DFT results

- BaPdCuGa (space group #160): SCAN+rVV10 mean density of states in a window of roughly ±0.2 eV centred on E_F 0.571 states/eV per atom, avg. Fermi velocity v_F 5.501 10⁵ m/s
- TaPt₂ (space group #71): r2SCAN e-ph coupling constant 0.469, electron mean free path (EMFP) at 300 K 8.356 nm
- Cd3Hg2S4Te (space group Imm2), +3% biaxial strain in the (100) plane, other dimensions held: Stillinger-Weber (force field) lowest optical phonon frequency at Γ (imaginary shown as negative) 43.07 cm^-1
- LuZn₂SbSO₅ (space group #1): PBEsol effective mass of electrons 0.24 m₀
- PtSiS (space group #29): r2SCAN density ρ 8.645 g/cm³, average nearest-neighbor distance 2.268 angstrom, unit cell dimension a 5.799 angstrom, b-axis lattice constant 5.886 angstrom, c-axis length 5.745 angstrom, average of the 4 shortest interatomic distances from the Si site 2.339 angstrom
- Ga₄NSbPAs (space group #82): PBEsol mean atomic volume 19.8 Å³/atom
- CdZn3SeTe2S (space group Pm): rMGGAC hole effective mass (harmonic mean over directions) 0.336 m₀
- ordered Mg₀.₂Zn₀.₈S₀.₈Se₀.₂ (space group #160), +3% biaxial strain in the (0001) plane, other dimensions held: r2SCAN total (electronic + ionic) dielectric constant 9.2
- BaLa2ZnS5 (space group I4/mcm): SG4 mean atomic volume 23.1 Å³/atom [expt.: volume = 24.20 Å³/atom (diffraction)]
- scandium polonide (space group #194): HSE06 (remark: doubtful) avg. Fermi velocity v_F 4.191 10⁵ m/s
- Mo2RhCu (space group Pmmm), on the lattice of Mo2RhPt: PBEsol mean density of states in a window of roughly ±0.2 eV centred on E_F 0.692 states/eV per atom, avg. Fermi velocity v_F 4.405 10⁵ m/s, free-carrier plasma energy averaged over all directions 6.257 eV, orientation-averaged ρλ product 7.718 10⁻¹⁶ Ω m²
- SrTiBr6 (space group R-3m): r2SCAN calculated minimum direct energy gap 1.864 eV
- ScSeF (space group P4/nmm): r2SCAN calculated minimum direct energy gap 0.919 eV
- Ti₃TeO₅ (space group #157): SevenNet-0+D3(BJ) (machine-learned potential) (remark: without LO-TO splitting) highest Γ-point phonon frequency 527 cm^-1
- PtS₂Cl₂ (space group #12), +2.4% uniaxial strain along [010]: r²SCAN+D3(BJ) elastic strain energy 3.933 meV per atom, uniaxial stress (+ tensile, − compressive) 2.534 GPa
- ZnNi₂In (space group #194): r2SCAN formation energy from the elements -0.16 eV/atom
- WNbC₂ (space group #157): r2SCAN resistivity ρ at 300 K 52.5 uOhm cm
- CsAuSe₃ (space group #15), +1.2% shear strain between [001] and [010]: PBEsol calculated minimum direct energy gap 1.032 eV
- NiAs2 (space group Pnnm), on the lattice of NiP2: TM mean density of states in a window of roughly ±0.2 eV centred on E_F 0.276 states/eV per atom
- BaLaV₂O₅ (space group #123): r²SCAN+D3(BJ)-ATM mean atomic volume 13.2 Å³/atom
- CoCuAg₈ (space group #65): r2SCAN (remark: not the ground state; without LO-TO splitting) highest Γ-point phonon frequency 201 cm^-1
- Nb₂RuNi (space group #123), on the lattice of W2RuNi: HSE06 magnetic moment per atom 0.04 μB per atom
- SrCu₂O₂ (space group #141), +2% uniaxial strain along [001], other dimensions held: r²SCAN+D4 total (electronic + ionic) dielectric constant 13.0
- ordered Hf₀.₂₅Ti₀.₇₅Se₂ (space group #1): r2SCAN formation energy from the elements -1.17 eV/atom